Computed values

LaLuBi2O6 [R3, No. 146] was studied in r2SCAN+D4, where its magnetic moment per atom equals 0.00 μB/atom.

Within HSE06, MgTeO4 [P2/c] is found to have a magnetic moment per atom of 0.00 μB/atom.

Within r2SCAN+rVV10, PdP4S5 [P42/mnm, No. 136] is found to have a minimum optical vibrational frequency of 21 cm-1 and a wavenumber of the highest vibrational mode at the Brillouin zone center with TO–LO splitting of 500 cm-1.

B1 quicklime was studied in evGW0 from r2SCAN, where its E_g^dir (evGW₀) equals 7.28 eV. In the lab, it shows a smallest direct gap of 6.88 eV (NaCl type, single crystal, 2 K, direct gap at X point).

InTi4N3 [P63/mmc, No. 194] was studied in r2SCAN, where its formation energy equals -1.58 eV/atom.

Gd2NF3 [P-4m2, No. 115] was studied in harmonic phonons (r2SCAN, with PBEsol's Born charges), where its r2SCAN frequency of the lowest optical mode at Γ (negative values denote imaginary frequencies) equals 99 cm-1, its ω_max(Γ) (r2SCAN, no LO-TO splitting) equals 552 cm-1, its lowest wavenumber of the cell-doubling phonons calculated with r2SCAN (negative if imaginary) equals 53 cm-1, its softest unstable phonon frequency calculated with the r2SCAN functional (negative, or 0 if there is none) equals 0 cm-1, its highest lattice vibrational frequency from the r2SCAN meta-GGA equals 584 cm-1 and its r²SCAN mean phonon frequency equals 262 cm-1.

Within r2SCAN, ScSbO4 [Cmmm, No. 65] (temperature: 300) is found to have a maximum directional lattice thermal conductivity at 300 K from the Boltzmann transport equation with r2SCAN of 52.66 W m⁻¹ K⁻¹, a lattice contribution to the thermal conductivity along the least conducting axis at 300 K, calculated by solving the BTE with the r²SCAN functional of 19.94 W m⁻¹ K⁻¹, a highest-to-lowest directional ratio of lattice thermal conductivity κ_l at 300 K obtained by solving the BTE with r2SCAN force constants of 2.64, an isotopically pure average lattice thermal conductivity at 300 K (r2SCAN, BTE) of 34.51 W m⁻¹ K⁻¹, an average phonon broadening relative to mode frequency at 300 K from the BTE with the r2SCAN functional of 0.9 % and a relative coherence contribution to the lattice thermal conductivity at 300 K (BTE, r2SCAN) of 1 %.

Within time-dependent LDA, GdAc4S5 [I4/m, No. 87] is found to have a TDDFT principal electron energy-loss peak position of 25.4 eV.

akimotoite (MgSiO3) [R-3] was studied in r2SCAN, of the electrons alone, at long wavelengths, where its refractive index equals 1.731 and its refractive index anisotropy (Δn) equals 0.029. In experiments on MgSiO3 (enstatite), the refractive index is 1.65 (approximate average index). In experiments on MgSiO3 (enstatite, Pbca), the size of the birefringence is 0.009 (single crystal, at 589 nm, natural mineral, gamma minus alpha).

Within r2SCAN+rVV10, tetragonal CsAuI3 perovskite [I4/mmm, No. 139] is found to have an effective mass of electrons of 0.20 mₑ.

Within r2SCAN+rVV10, Li2HgCl4 [I-42m] is found to have a volumetric mass density of 3.58 g/cc and an E_coh of 2.84 eV/atom.

Within HSE06, LiAuS [Fddd, No. 70] is found to have a calculated minimum direct band gap of 2.22 eV.

LuOF [R-3m] was studied in optB86b-vdW, where its V/N equals 13.9 Å³/atom.

ordered Rb0.5Na0.5MgF3 [I4mm, No. 107] was studied in r2SCAN, of the electrons alone, at long wavelengths, where its refractive index equals 1.416 and its refractive index anisotropy (Δn) equals 0.001.

Within PBEsol, Ti2Nb2CuGe [F222] is found to have a volumetric mass density of 7.34 g/cc and an electronic density of states at the Fermi level N(E_F) of 1.09 per eV per atom.

LaOs2B2 [Fddd] was studied in linear response in r2SCAN, where its electron-phonon coupling constant equals 0.30.

Zr2N2Se [P-3m1] was studied in r2SCAN+rVV10, where its magnetic moment per atom equals 0.00 μB/atom.

Within DD-r2SCANH with spin-orbit coupling, NaAuSe [Pnma, No. 62] is found to have a smallest vertical gap relative to the band gap E_g, both from DD-r2SCANH of 0.19 eV.

Within r2SCAN, ThSi (thorium monosilicide) [Fm-3m, No. 225] is found to have a V/N of 27.7 Å³/atom. In the lab, ThSi (Pnma) shows a volume of 24.08 Å³/atom (diffraction).

Within Boltzmann equation in PET-MAD (on a structure that the potential relaxed and DFT didn't), Cu2Si2Te5 [Imm2] (temperature: 300, grain: 50) is found to have a phonon MFP at 50% of cumulative κ_L at 300 K from the Boltzmann transport equation with an MLIP of 62.9 nm and a mean LTC in 50 nm grains at 300 K from Boltzmann transport calculations using a machine-learned force field of 2.6 W m⁻¹ K⁻¹.

Within r2SCAN+rVV10, KSeCN (potassium selenocyanate) [Pbcm, No. 57] is found to have a formation energy of -0.42 eV/atom.

Within r2SCAN+rVV10, Pb6MoO6(BO3)2 [Cmcm, No. 63] is found to have a magnetic moment per atom of 0.00 μB/atom.

PdBrF [P21, No. 4] was studied in rev-vdW-DF2, where its magnetic moment per atom equals 0.00 μB/atom.

ordered BiBr1.5Cl1.5 [P3, No. 143] was studied in r2SCAN+rVV10, where its magnetic moment per atom equals 0.00 μB/atom.

TlReO4 (thallium(I) perrhenate) [P213, No. 198] (without spin polarization) was studied in r2SCAN, where its V/N equals 19.0 Å³/atom. Experimentally, TlReO4 (P21/c) has a volume of 18.22 Å³/atom (diffraction).

Within r2SCAN, AgTaO3 (silver tantalate) [F-43m, No. 216] is found to have a volumetric mass density of 7.92 g/cc, an E_compound − E_competing phases of 50 meV per atom and an E_coh of 6.05 eV/atom. As measured, AgTaO3 (perovskite type) has a density of 9.244 g/cm³ (X-ray cell volume).

Within r2SCAN+rVV10, ThReB [P-6m2, No. 187] is found to have a V/N of 17.8 Å³/atom.

LiSr2AgSb2 [P-6m2, No. 187] was studied in r2SCAN+rVV10, where its magnetic moment per atom equals 0.00 μB/atom.

Within an optimally tuned hybrid (PBE-based), SbB5As4O20 [I-4, No. 82] is found to have a tuned percentage of short-range HF exchange of 30.7 % and a spatial spread of the Wannier orbital on which the hybrid functional is tuned of 1.77 Å².

Within r2SCAN, CuAsSe [Pnma, No. 62] is found to have a formation energy of -0.17 eV/atom.

K4TeS2 [R-3m] (temperature: 300) was studied in r2SCAN+rVV10, where its four-phonon contribution to the total scattering rate of heat-carrying phonons at 300 K (BTE, r2SCAN) equals 14 % and its Λ_50 at 300 K (phonon BTE, r2SCAN) equals 22.1 nm.

LaPdSi3 [I4mm, No. 107] was studied in phonons alone in r2SCAN, at 300 K, where its electron MFP at 300 K from r²SCAN equals 9.2 nm.